Crystal & Symmetry & lab value & Theory & Volume [Å³/atom] \\
\hline
NdBi$_2$O$_4$I & P4/mmm, #123 & volume = 18.84 Å³/atom (diffraction) & DFT-r2SCAN & 19.3 \\